Simulation summary

Experimentally, Pd1 Th2 (I4/mcm) has a volume of 26.55 Å³/atom (diffraction).
Q: What does DFT-PBEsol give for Pd1 Th2 (space group I4/mcm)?
A: The volume is 25 Å³/atom.

Q: What does PET-OMAD-S (machine-learned potential) give for Hf2 O6 Zr1 (space group P-3m1) (at 5 GPa)?
A: The volume is 10 Å³/atom.

Q: What does DFT-PBEsol give for Cu1 In2 Ni1 (space group P2/m)?
A: The volume is 17 Å³/atom.

Task: estimate the MACE-MPA-0 (machine-learned potential) result for In2GaSb3 (space group C222).
Answer: volume 34 Å³/atom

In experiments on unstrained BaSe (Fm-3m), the volume is 35.94 Å³/atom (diffraction).
Task: estimate the DFT-PBEsol result for rock salt BaSe (space group Fm-3m) (+0.75% biaxial strain in the (001) plane).
Answer: volume 36 Å³/atom

Task: estimate the GFN1-xTB (tight binding) result for ordered In0.25Al0.75P (space group R3m).
Answer: volume 23 Å³/atom

Q: What does MACE-MPA-0 (machine-learned potential) give for Mo1 Si2 Ti1 (space group Pmm2) (+0.75% biaxial strain in the (001) plane) (remark: doubtful: it relaxed to a cell whose proportions differ from the given one's by over 8%)?
A: The volume is 14 Å³/atom.

Task: estimate the PET-MAD-S 1.6+D3(BJ) (machine-learned potential) result for Cd3 Hg3 Se1 Te5 (space group Cm) (+1% uniaxial strain along [100]).
Answer: volume 34 Å³/atom

Q: What does SevenNet-0 (machine-learned potential) give for O8 Ti1 V3 (space group Immm)?
A: The volume is 10 Å³/atom.

Experiment gives Ge1 Na2 O4 Zn1 (Pc) a volume of 13.26 Å³/atom (diffraction).
Task: estimate the DFT-PBE result for Ge1 Na2 O4 Zn1 (space group Pmm2).
Answer: volume 11 Å³/atom

Q: What does DFT-PBE give for Ir1 Mg1 P2 (space group R3m)?
A: The volume is 21 Å³/atom.

Q: What does DFT-PBE give for Al1 Co1 La2 O6 (space group P4/mmm) (at 5 GPa)?
A: The volume is 11 Å³/atom.

Task: estimate the revTPSS result for Hf1 O9 Sr3 Zr2 (space group P4/mmm).
Answer: volume 14 Å³/atom

As measured, As1 Nb1 (I41md) has a volume of 17.39 Å³/atom (diffraction).
Q: What does DFT-PBE give for As1 Nb1 (space group I41md)?
A: The volume is 18 Å³/atom.

In experiments on unstrained Sm3InN (Pm-3m), the volume is 23.64 Å³/atom (diffraction).
Task: estimate the DFT-PBE result for antiperovskite Sm3InN (+0.75% uniaxial strain along [001]).
Answer: volume 25 Å³/atom

In the lab, unstrained PbGeO3 (R-3) shows a volume of 17.08 Å³/atom (293 K, diffraction).
Task: estimate the SCAN result for PbGeO3 (space group Pm-3m) (+2% uniaxial strain along [001]).
Answer: volume 11 Å³/atom